How well do first-principles methods describe C12H2AgCl2N4 (P2/c)?

Volume. Calculations give 12.51 Å³/atom with r2SCAN+rVV10. In the lab it is 12.97 Å³/atom (110 K, diffraction).